Simulation summary

| compound | symmetry | system | method | remark | result | experimental value |
|---|---|---|---|---|---|---|
| cubic TiPb2SiO6 | Fm-3m | - | MACE-MPA-0 (machine-learned potential) | - | wavenumber of the lowest-lying optical phonon at the Brillouin zone centre (negative if imaginary) 50.74 1/cm | - |
| cubic K3CoF6 (potassium hexafluorocobaltate(III)) | Fm-3m | +1.5% biaxial strain parallel to (001) | DFT-PBE | - | magnetic moment 0.40 μB per atom | - |
| monoclinic Zn3CdO4 | Cm | under uniaxial strain of +1% in the [100] direction | PBE+D3(BJ) | - | average volume per atom 13.2 Å³ per atom | - |
| rhombohedral Sn2CdMgO6 | R3 | - | WC | doubtful: it includes the strain energy of another functional's geometry | formation energy per atom -1.83 eV per atom | - |
| TaNb3As2P2 | Pmm2 | -3.6% biaxial strain in the (001) plane | DFT-r2SCAN | - | maximum distance from P to its first-shell neighbors 2.530 angstrom; out-of-plane strain ε_⊥ for the (001) orientation 3.704 % | - |
| diamond-cubic Ge | Fd-3m | - | DFT-r2SCAN | - | unit-cell parameter a 5.679 angstrom; D_calc 5.269 g cm⁻³; mean distance to the closest neighbouring atom 2.459 angstrom | a = 5.66 Å (diamond), density = 5.323 g/cm³ (at STP) |
| α-tin | - | - | DFT-PBEsol | - | bulk elastic modulus 42 GPa | bulk modulus = 42.6 GPa (α (diamond cubic)) |
| WIrO4 | P-6m2 | - | LDA (VWN) | - | calculated E_gap 0.00 eV | - |
| hexagonal TiHI | P63/mmc | - | DFT-PBE | - | magnetic moment 0.67 μB per atom | - |
| Ti7NbC4 | R3m | - | DFT-PBE | - | formation energy per atom -0.67 eV per atom | - |
| orthorhombic AuPdGe2 | Pmn21 | - | PET-OMAD-S (machine-learned potential) | - | average volume per atom 17.0 Å³ per atom | - |
| MgI2 (magnesium iodide) | - | ultrathin sheet | DFT-PBEsol | - | E_vac − E_VBM 6.38 eV | - |
| Ta5Nb5Ge6 | Cm | - | DFT-PBEsol | - | smallest first-neighbour distance of germanium 2.542 angstrom; maximum distance from Ge to its first-shell neighbors 2.994 angstrom | - |
| tetragonal Ti2PbSrO6 | I-42m | - | DFT-PBEsol | doubtful | hole eff. mass (directional harmonic avg.) 1.032 m0 | - |
| hexagonal Ga2La | P6/mmm | - | DFT-PBEsol | - | second-order elastic constant C13 40.08 GPa; second-order elastic constant C33 105.7 GPa; second-order elastic constant C44 60.15 GPa; Poisson's ratio from the Hill-averaged bulk and shear moduli 0.195; polycrystalline P-wave velocity 4.727 km/s; transverse wave speed c_T in a polycrystalline solid 2.909 km/s | - |
| hexagonal MoTi4N5 | P-6m2 | fixed W4MoN5 cell | DFT-r2SCAN | - | average DOS within approximately ±0.2 eV of the Fermi level 0.772 states/eV per atom | - |
| B2 CuZr | - | - | DFT-PBE | - | bulk elastic modulus 118 GPa | CuZr (amorphous): bulk modulus = 121.5 GPa (ultrasonic velocity) |
| tetragonal RuTiSr2O6 | I4/m | -2.4% biaxial strain parallel to (100) | MACE-MPA-0 (machine-learned potential) | - | energy difference ΔE with respect to the unstrained lattice 11.72 meV per atom; mean in-plane normal stress in the tension-positive convention -6.391 GPa | - |
| tetragonal MnZrSr2O6 | P4/mmm | - | DFT-PBE | not the ground state | average volume per atom 13.1 Å³ per atom | - |
| CdTeMoO6 | - | ultrathin sheet, uniaxially strained in-plane by +3%, normal to a shortest lattice vector, remaining dimensions unchanged | PET-OMat-S (machine-learned potential) | - | energy difference ΔE with respect to the unstrained lattice 2.601 meV per atom; uniaxial stress (tension positive) 2.033 N/m | - |
| tetragonal MgNaAs | P4/nmm | -2.25% biaxial strain parallel to (001) | DFT-PBEsol | doubtful | ⟨ε_∞⟩ 8.210 | - |
| rhombohedral PbAs2Se2Te2 | R-3m | - | r²SCAN+rVV10 | - | second-order elastic constant C33 40.28 GPa; second-order elastic constant C44 21.57 GPa; Poisson's ratio from the Hill-averaged bulk and shear moduli 0.236 | - |
| trigonal HfTiSe4 | P-3m1 | - | rev-vdW-DF2 | - | average volume per atom 23.1 Å³ per atom | - |
| tetragonal Al2YLaO6 | I-42m | - | DFT-r2SCAN | - | calculated E_gap 4.21 eV | - |
| cubic indium arsenide | F-43m | +2% biaxial strain parallel to (110) | GFN1-xTB (tight binding) | - | average volume per atom 28.7 Å³ per atom | unstrained InAs (F-43m): volume = 27.79 Å³/atom (diffraction) |
| simple cubic bismuth | - | - | rSCAN | - | calculated E_gap 0.00 eV | Bi (phase not stated): band gap = 0.8 eV (monolayer, planar honeycomb bonded to SiC(0001), topologically nontrivial gap) |
| PbFCl-type SrFCl | - | - | PET-OMat-S (machine-learned potential) | - | wavenumber of the lowest-lying optical phonon at the Brillouin zone centre (negative if imaginary) 99.30 1/cm | - |
| MgTi2P2O10 | P21/c | +0.75% shear strain between [010] and [100] | PET-OMat-S+D3(BJ) (machine-learned potential) | - | energy difference ΔE with respect to the unstrained lattice 0.151 meV per atom; stress in shear 0.536 GPa | - |
| CsRbGeI6 | F-43m | - | DFT-PBEsol | without LO-TO splitting | maximum zone-center phonon frequency (no LO-TO splitting) 160 1/cm | - |
| orthorhombic Al2GaN3 | Immm | under uniaxial strain of +1.6% in the [100] direction | DFT-r2SCAN | - | calculated minimum direct band gap 3.445 eV | Al2GaN3 (alloy, P63mc): band gap = 4.87 eV (film, optical transmittance and reflectance) |
| monoclinic NiPdPt2Co2 | C2/m | -1% biaxial strain parallel to (001) | DFT-PBE | - | calculated E_gap 0.00 eV | - |
| orthorhombic NbTaAs2 | Imm2 | +2.4% biaxial (100) strain at constant perpendicular cell length | LAK | - | energy difference ΔE with respect to the unstrained lattice 22.57 meV per atom; mean in-plane normal stress in the tension-positive convention 7.872 GPa | - |